formula; symmetry; case; theory; remark; result; measured
Ti4GaC2As; P-6m2; -; PBEsol; -; K0 162 GPa; -
CaAuSi; P-6m2; -; rev-vdW-DF2; -; cell volume per atom 20.7 Å³/atom; -
TiCoIrAl; Pmmm; same cell size and shape as TiCoNiAl; OFR2; -; magnetization M 0.24 Bohr magnetons per atom; -
Cd2BaP2; I4/mmm; -; PBE0; -; calculated Eg^dir 1.571 eV; Cd2BaP2 (P-3m1): band gap = 1.51 eV (extrapolated with Varshni's formula, for 0 K, by photoluminescence)
SnB2TiO6; R-3; +1.6% biaxial strain in the (11-20) plane; MACE-MPA-0 (machine-learned potential); -; "strain energy 3.555 meV per atom; mean in-plane stress (negative in compression) 3.050 GPa"; -
CsTlZrBr6; R3; -; r2SCAN+rVV10; -; heat of formation -1.84 eV atom⁻¹; -
double perovskite strontium aluminum niobate; -; -; GW (G₀W₀@HSE06); -; median optical transition energy 11.47 eV; -
BaSr; Cmmm; -; SG4; -; cell volume per atom 56.0 Å³/atom; -
TiMo2Ru; Immm; -; optB88-vdW; -; "electronic DOS in a window of about ±0.2 eV centered on the Fermi energy 0.685 states/eV per atom; average Fermi velocity 5.482 10⁵ m/s"; -
NiMoF6; R-3; -; r2SCAN; without LO-TO splitting; highest-frequency Γ mode without LO–TO splitting 616 cm^-1; -
LaInO3; P63/mmc; +2.4% biaxial strain in the (0001) plane; PBEsol; -; cell volume per atom 15.8 Å³/atom; unstrained LaInO3 (Pnma): volume = 13.97 Å³/atom (295 K, diffraction)
Cu3SbS4; P-43m; -; optB88-vdW; without LO-TO splitting; highest-frequency Γ mode without LO–TO splitting 294 cm^-1; Cu3SbS4 (I-42m): highest zone-centre phonon = 344 cm⁻¹ (film, Raman)
Ti2Si2O7; C2/m; -; LDA; -; "electronic DOS in a window of about ±0.4 eV centered on the Fermi energy 0.524 states/eV per atom; spin polarization near EF 32.96 %; largest local magnetic moment (spin contribution) 0.481 μB"; -
MgZn3O4; P-4m2; -; r2SCAN; -; "orientation-averaged phonon thermal conductivity at 300 K 33.34 W/m·K; κL (⊥ c, 300 K) 35.74 W/m·K; phonon thermal conductivity along the c-axis at 300 K 28.55 W/m·K; orientation-averaged phonon thermal conductivity at 300 K for isotopically pure material 36.07 W/m·K"; -
MgHgZn2S4; R3m; +2.4% biaxial (0001) strain at constant perpendicular cell length; HSE06; without LO-TO splitting; highest-frequency Γ mode without LO–TO splitting 361 cm^-1; -
Rh3PtAl4; Pmmm; at 3 GPa; r2SCAN; -; electronic DOS in a window of about ±0.2 eV centered on the Fermi energy 0.255 states/eV per atom; -